First-principles data

Calculations on C2H12B2N2 [P21/c] with ωB97X yield a theoretical band gap of 12.48 eV.
Calculations on Sc5Ag4Al [P4/mmm] ((100) biaxial strain, ε = -0.75%) with HSE06 yield a theoretical band gap of 0.00 eV.
Calculations on C6H10BrNPbS2 [P-1] with r²SCAN+D3(BJ) yield a theoretical band gap of 3.41 eV.
With HSE03, we obtain for Ni2Cu4Al [R3m] (-1.6% biaxial strain in the (0001) plane) a theoretical band gap of 0.00 eV.
Calculations on PtCu5Al4 [P3m1] with HSE06 yield a theoretical band gap of 0.00 eV.
With LDA, we obtain for CrCo3 [Pmmm] a theoretical band gap of 0.00 eV.
Calculations on CaZrSiGeO7 [P1] with LDA yield a theoretical band gap of 4.53 eV.
With HSE06, we obtain for Fr3CuAg2As2 [C2/m] a theoretical band gap of 1.75 eV.
Calculations on AgCuSn [I4/mmm] with r2SCAN yield a theoretical band gap of 0.00 eV.
Calculations on In5Ga2As7 [R3m] with HSE06 yield a theoretical band gap of 0.37 eV.
Calculations on In4AlPSb4 [R3m] with vdW-DF-cx yield a theoretical band gap of 0.00 eV.
With r2SCAN, we obtain for SrCd6ZnAg3 [Amm2] (at 2 GPa) a theoretical band gap of 0.00 eV.
With MS0, we obtain for Pb3Si13 [R3m] a theoretical band gap of 0.00 eV.
With LDA, we obtain for KSnAs [P63mc] ((10-10) biaxial strain, ε = +1%) a theoretical band gap of 0.43 eV. Measurements on unstrained KSnAs (P63mc) find a band gap of 0.65 eV (powder, diffuse reflectance).
Calculations on Sc2BiSbS6 [Cm] (in the unit cell of Sc2BiSbSe6) with DD-RSH-CAM yield a theoretical band gap of 2.14 eV.
With HSE12, we obtain for MnN [I4/mmm] ((001) biaxial strain, ε = +2%) a theoretical band gap of 0.00 eV.